Computed values

A sheet of HfSnS2Se2 was studied in LAK (remark: doubtful), where its electron affinity (EA) equals 6.00 eV. A sheet of monoclinic Ge2SSe [P21/m, No. 11] (N = 3 layers) was studied in vdW-DF-cx, where its electron affinity (EA) equals 3.67 eV. orthorhombic La2S3(010) surface [Pnma, No. 62] (film 8.2 angstroms in thickness) was studied in LDA, where its electron affinity (EA) equals 3.56 eV. Within RPBE, a sheet of hexagonal WS2 [P63/mmc, No. 194] (N = 2 layers) is found to have an electron affinity (EA) of 3.63 eV. In the lab, WS2 (R3m) shows an electron affinity of 3.62 eV (film, 1 layer, inverse photoemission with UPS). The (11-20) surface of ferroelectric LiNbO3 [R3c] (10.4 Å film) was studied in LDA, where its electron affinity (EA) equals 3.90 eV. In the lab, LiNbO3 (R3c) shows an electron affinity of 1.5 eV. Within r²SCAN+rVV10, a sheet of BiSbSe3 [R3m] (2 layers) (remark: doubtful) is found to have an electron affinity (EA) of 4.94 eV. Within LDA, the (100) surface of BAl2As2Sb [Imm2] (3.9 Å film) is found to have an electron affinity (EA) of 3.83 eV. tetragonal PbSbO2Br(100) surface [I4mm, No. 107] (film 3.9 angstroms in thickness) was studied in PBE, where its electron affinity (EA) equals 3.10 eV. Within AM05, monoclinic YAl2N3(100) surface [P21/m, No. 11] (film 16.7 angstroms in thickness) is found to have an electron affinity (EA) of 2.25 eV. Within rSCAN, a (010) film of HfZrO4 (thickness ≈ 10 Å, indices referred to the ordered cell, Se substituted for the outermost O) is found to have an electron affinity (EA) of 4.63 eV. cubic SrF2(111) surface (film 13.5 angstroms in thickness) was studied in PBE, where its electron affinity (EA) equals 1.36 eV. Within PBEsol, trigonal Pb2SSe(11-20) surface [P3m1, No. 156] (film 10.4 angstroms in thickness) is found to have an electron affinity (EA) of 4.10 eV. Within PBEsol, rhombohedral In4AlN2Sb3(11-20) surface [R3m, No. 160] (film 6.2 angstroms in thickness) is found to have an electron affinity (EA) of 4.55 eV. A sheet of tetragonal GeS2 [P42/nmc, No. 137] (N = 3 layers) was studied in PBEsol+D3, where its electron affinity (EA) equals 4.50 eV. Within WC, a sheet of Sn2MgCdO4 (remark: doubtful) is found to have an electron affinity (EA) of 2.94 eV. Na3As-type Na3Sb(0001) surface (film 14.3 angstroms in thickness) was studied in r2SCAN, where its electron affinity (EA) equals 1.85 eV. Measurements on Na3Sb (P63/mmc) find an electron affinity of 2.1 eV.